First-principles data

According to DFT (r2SCAN), InGa<sub>3</sub>SbAs<sub>3</sub> [Pm, #6] has a volume of 25.6 Å³ per atom.

At the DFT-PBEsol level, CuZn<sub>2</sub>BS<sub>4</sub> [I-4, #82] shows a volume of 16.3 Å³ per atom.

At the DFT-PBEsol level, Tl<sub>3</sub>TaS<sub>4</sub> [I-43m, #217] shows a volume of 27.4 Å³ per atom. In the lab, it shows a volume of 28.20 Å³/atom (diffraction).

At the hybrid DFT (HSE06) level, BaGeO<sub>3</sub> [P2<sub>1</sub>2<sub>1</sub>2<sub>1</sub>, #19] shows a volume of 17.2 Å³ per atom.

According to MACE-MPA-0 (machine-learned potential), Cd<sub>2</sub>As<sub>2</sub>O<sub>7</sub> [C2/c, #15] has a volume of 14.5 Å³ per atom. Measurements on Cd2As2O7 (C2/m) find a volume of 13.55 Å³/atom (293 K, diffraction).

At the DFT (r2SCAN) level, MgMoAu<sub>2</sub> [P4/mmm, #123] shows a volume of 16.6 Å³ per atom.

According to DFT-PBEsol, Cs<sub>4</sub>Li<sub>4</sub>PoTe<sub>3</sub> [I4mm, #107] has a volume of 34.5 Å³ per atom.

At the BLYP level, YScO<sub>3</sub> [Pnma, #62] shows a volume of 12.9 Å³ per atom.

At the r2SCAN+D3(BJ) level, Sc<sub>3</sub>HgGa<sub>2</sub> [P4/mmm, #123] shows a volume of 19.2 Å³ per atom.

According to DFT (r2SCAN), InP [P6<sub>3</sub>/mmc, #194] has a volume of 21.1 Å³ per atom. Experimentally, InP (F-43m) has a volume of 25.41 Å³/atom (diffraction).

At the DFT-PBEsol level, In<sub>5</sub>Ga<sub>3</sub>As<sub>8</sub> [R3m, #160] shows a volume of 26.1 Å³ per atom.

At the B1WC level, wurtsalt ZnZrN<sub>2</sub> [P3m1, #156] shows a volume of 12.0 Å³ per atom.

At the rSCAN level, KCdSb [P6<sub>3</sub>/mmc, #194] shows a volume of 34.9 Å³ per atom.

At the r2SCAN+rVV10 level, VMnIrNi [Pmmm, #47] (-2% uniaxial strain along [100]) (remark: doubtful) shows a volume of 12.6 Å³ per atom.

According to DFT-PBEsol, cubic BaZrO<sub>3</sub> (-2% uniaxial strain along [001]) has a volume of 14.5 Å³ per atom. In the lab, unstrained BaZrO3 (Pm-3m) shows a volume of 14.73 Å³/atom (diffraction).

According to hybrid DFT (HSE06), ScPt<sub>2</sub>Zn<sub>3</sub> [P6/mmm, #191] has a volume of 16.3 Å³ per atom.